Crystal	Symmetry	System	lab value	Theory	Remark	Result
C54 TiSi<sub>2</sub>	-	Be-for-Si substitution, 1 out of 24	-	DFT (PBEsol)	-	ΔE<sub>sub</sub> 1.37 eV
tetragonal Co<sub>2</sub>HfSi<sub>2</sub>	I4/mmm	Ir-for-Hf substitution, Ir doping level: 20%	-	HISS	-	N(E) within ~0.4 eV of E<sub>F</sub> 0.274 states/eV per atom
orthorhombic HgZn<sub>4</sub>Te<sub>5</sub>(100) surface	Imm2	6.5 Å slab	-	HSE06 hybrid DFT	-	surface energy per unit area 0.26 J/m²
D1a WNi<sub>4</sub>(101) surface	-	11.9 Å slab	-	r2SCAN+rVV10	-	N(E) within ~0.2 eV of E<sub>F</sub> 0.838 states/eV per atom
RbAgS3	-	(001) film, about 10 Å thick (on the ordered crystal's own axes)	-	HSE06 hybrid DFT	-	calculated E<sub>g</sub>^dir 2.344 eV
Sn2ZrF8	C2/m	-	-	HSE06 hybrid DFT	doubtful: it includes the strain energy of another functional's geometry	enthalpy of formation -3.03 eV per atom
orthorhombic CuAlSSe	Ama2	-	-	HSE06 hybrid DFT	-	crystal density 4.124 g/cc; average nearest-neighbour interatomic distance 2.309 Å; a 7.745 Å; unit cell dimension b 7.736 Å; lattice constant c 10.84 Å; average nearest-neighbor distance around Se (CN = 4) 2.430 Å
Ta5Ge	Cmmm	-	-	r2SCAN meta-GGA	-	crystal density 15.45 g/cc; average nearest-neighbour interatomic distance 2.802 Å; a 4.495 Å; unit cell dimension b 13.46 Å; lattice constant c 3.473 Å; average nearest-neighbor distance around Ta (CN = 8) 2.841 Å
orthorhombic Ba<sub>2</sub>WO<sub>5</sub>	Pnma	Ag-for-W substitution, 1 out of 4	undoped Ba2WO5 (Pnma): band gap 3.9 eV (powder, UV-vis diffuse reflectance)	HSE06 hybrid DFT	-	calculated largest E<sub>g</sub> near the Fermi energy 1.927 eV; calculated ε(lowest unoccupied) − ε(highest occupied) 0.475 eV; net spin magnetisation per cell 1 Bohr magnetons; maximum site-projected spin moment 0.836 Bohr magnetons
rhombohedral Ir<sub>2</sub>CoAl<sub>4</sub>(0001) surface	R-3m	19.9 Å slab	-	DFT (PBEsol)	-	work function Φ 4.49 eV
orthorhombic AgCNS	Pnnm	Sn substituting for S, 1 in 8	-	PBEsol+D3	doubtful: it includes the strain energy of another functional's geometry	ΔE<sub>sub</sub> 2.25 eV
cubic IrCoCuAl	F-43m	-	-	r2SCAN meta-GGA	-	enthalpy of formation -0.28 eV per atom
tetragonal Ca<sub>2</sub>MgAg<sub>3</sub>Al<sub>4</sub>	P-4m2	neutral Al-on-Ag antisite (5-fold site), calculated in a cell of 30 atoms	-	r2SCAN meta-GGA	-	N(E) within ~0.4 eV of E<sub>F</sub> 0.436 states/eV per atom
orthorhombic Cu<sub>2</sub>InAlO<sub>4</sub>	Imm2	-	-	HSE06 hybrid DFT	-	calculated largest E<sub>g</sub> near the Fermi energy 2.462 eV; calculated ε(lowest unoccupied) − ε(highest occupied) 2.462 eV
monoclinic ZrTiSiGe	Pm	neutral vacancy on the Ti sublattice (7-fold site), relative to the pure elements, supercell of 32 atoms	-	r2SCAN meta-GGA	-	formation enthalpy 2.55 eV
Ba2Ca7	P-31m	-	-	r2SCAN meta-GGA	-	N(E) within ~0.4 eV of E<sub>F</sub> 1.211 states/eV per atom
Pt2Ti2SiGe	P4mm	-	-	DFT (PBEsol)	-	calculated band gap 0.00 eV
triclinic CaCuF<sub>5</sub>	P-1	Na-for-Ca substitution, 1 out of 4	-	DFT (PBEsol)	not the ground state	N(E) within ~0.4 eV of E<sub>F</sub> 0.258 states/eV per atom; degree of spin polarisation around E<sub>F</sub> 44.62 %; net spin magnetisation per cell 2.893 Bohr magnetons; maximum site-projected spin moment 0.906 Bohr magnetons
rhombohedral RbCl	R3m	S-for-Cl substitution (site 2 of 2), S doping level: 12.5%	-	LAK	-	net spin magnetisation per cell 1 Bohr magnetons
ZrTi4Ir	C2/m	(100) surface, 4.0 Å film	-	HSE03	-	work function Φ 3.77 eV
monoclinic Ga<sub>5</sub>AlP<sub>4</sub>As<sub>2</sub>	Pm	-	-	PET-OMAD-S (machine-learned potential)	-	enthalpy of formation -0.39 eV per atom
orthorhombic Co<sub>2</sub>Ni<sub>2</sub>GeSi<sub>3</sub>(110) surface	Fmm2	4.4 Å slab	-	r2SCAN meta-GGA	doubtful: it includes the strain energy of another functional's geometry	surface energy per unit area 1.23 J/m²
petedunnite (CaZnSi2O6)	C2/c	Ga substituting for Si, 1 in 8	-	DFT (PBEsol)	-	net spin magnetisation per cell 1 Bohr magnetons; maximum site-projected spin moment 0.217 Bohr magnetons
ScZrFeGe2	C2/m	-	-	HSE06 hybrid DFT	-	calculated band gap 0.00 eV
BaRh2Ge2	I4/mmm	-	-	r2SCAN+SOC	-	enthalpy of formation -0.82 eV per atom
tetragonal Cs<sub>2</sub>SnBr<sub>4</sub>I<sub>2</sub>	I4/mmm	neutral I-on-Br antisite, relative to the pure elements, supercell of 36 atoms	-	r2SCAN meta-GGA	-	formation enthalpy 0.53 eV
tetragonal Mg<sub>7</sub>Sn	I4/mmm	Al-for-Sn substitution, 1 out of 9	-	r2SCAN meta-GGA	-	a 4.453 Å; lattice constant c 18.09 Å; average bond length at the dopant site (12 nearest neighbors) 3.098 Å; relative variation of the volume per atom -0.499 %
orthorhombic GdF<sub>3</sub>(010) surface	-	3.5 Å slab	-	r2SCAN meta-GGA	-	magnetic moment 1.75 Bohr magnetons per atom
hexagonal LaAg<sub>3</sub>Al<sub>2</sub>	P6/mmm	Zn-for-Al substitution, 1 out of 12	-	BLYP	doubtful: it includes the strain energy of another functional's geometry	ΔE<sub>sub</sub> 0.11 eV
cubic Ti<sub>2</sub>Ni	Fd-3m	-	a = 11.29 Å (E9_3)	r2SCAN meta-GGA	-	a 11.24 Å
orthorhombic TlFeBr<sub>4</sub>	Pnna	-	a = 7.773, b = 10.275, c = 10.191 Å (diffraction, on the paper's own axes)	HSE06 hybrid DFT	not the ground state	a 7.811 Å; unit cell dimension b 10.77 Å; lattice constant c 10.63 Å; crystal density 4.306 g/cc; average nearest-neighbour interatomic distance 2.528 Å; minimum nearest-neighbour distance 2.349 Å
monoclinic Sn<sub>4</sub>GeC<sub>3</sub>	Cm	-	-	DFT (PBEsol)	doubtful: the cell and its end members may not have kept one structure	alloy formation enthalpy from the C2/m parent compounds SnGe and SnC 169.2 meV per atom